Computed values

When CrFeNi2 (P4/mmm) is calculated with DFT-r2SCAN, the bulk modulus is 176 GPa. We ran DFT-r2SCAN on Nb3Mn8In (#8) and found that its bulk modulus is 88 GPa. When PdRhSe4 (#10) is calculated with r2SCAN+rVV10, the bulk modulus is 68 GPa. We ran r2SCAN+U on Mn2(HPO3)F2 (Pnma) and found that its bulk modulus is 64 GPa. We ran DFT-r2SCAN on V2WGe6 (#21) and found that its bulk modulus is 150 GPa. When CaPd6In5 (#65) is calculated with DFT-r2SCAN, the bulk modulus is 114 GPa. We ran DFT-r2SCAN on CaAuZn3 (#107) and found that its bulk modulus is 70 GPa. When FeAuF6 (#148) is calculated with r2SCAN+U, the bulk modulus is 25 GPa. We ran DFT-r2SCAN on ScFeAl5 (#123) and found that its bulk modulus is 98 GPa. We ran DFT-r2SCAN on Ca3CuRhO6 (#15) and found that its bulk modulus is 118 GPa. When SrCaRhZn (#160) is calculated with r2SCAN+rVV10, the bulk modulus is 30 GPa. We ran DFT-r2SCAN on Sc4FeRh5 (#123) and found that its bulk modulus is 158 GPa. We ran DFT-r2SCAN on La(CO3)F (#189) and found that its bulk modulus is 113 GPa. Measurements on La(CO3)F (hexagonal bastnäsite, P-62c) find a bulk modulus of 105 GPa (single crystal, 300 K, single-crystal XRD in diamond anvil cell). We ran r2SCAN+rVV10 on Rb2Ag2GeS4 (#15) and found that its bulk modulus is 24 GPa. When BaAuAs2 (#63) is calculated with r2SCAN+rVV10, the bulk modulus is 68 GPa. We ran DFT-r2SCAN on LiGaSiO4 (#146) and found that its bulk modulus is 98 GPa. When Y5NbRu6 (#71) is calculated with DFT-r2SCAN, the bulk modulus is 134 GPa. When C5H11Cl2O3V (P-1) is calculated with r2SCAN+rVV10, the bulk modulus is 14 GPa. When Y3SiSe2 (#71) is calculated with DFT-r2SCAN, the bulk modulus is 76 GPa. We ran DFT-r2SCAN on Mg2AgIn8 (#123) and found that its bulk modulus is 46 GPa. We ran DFT-r2SCAN on Hf2Co5GaB2 (#127) and found that its bulk modulus is 216 GPa. When Sr2AuIn6 (#164) is calculated with DFT-r2SCAN, the bulk modulus is 46 GPa. We ran DFT-r2SCAN on La2CoGaC (#123) and found that its bulk modulus is 83 GPa. We ran DFT-r2SCAN on Ba3NbO6 (P1) and found that its bulk modulus is 84 GPa. We ran r2SCAN+rVV10 on Cs8Au3Br4 (#12) and found that its bulk modulus is 11 GPa. We ran DFT-r2SCAN on eta-Hf3N2 (R-3m) and found that its bulk modulus is 223 GPa. When SrFe3Si2 (P63/mmc) is calculated with DFT-r2SCAN, the bulk modulus is 92 GPa. When Ca4MgIn5 (#123) is calculated with DFT-r2SCAN, the bulk modulus is 39 GPa. When ScHf5N4 (#12) is calculated with DFT-r2SCAN, the bulk modulus is 202 GPa. When Y3Mg3CuGa2 (#189) is calculated with DFT-r2SCAN, the bulk modulus is 65 GPa. We ran DFT-r2SCAN on PdAuF6 (#14) and found that its bulk modulus is 31 GPa. We ran DFT-r2SCAN on Mg2IrAu (#139) and found that its bulk modulus is 128 GPa.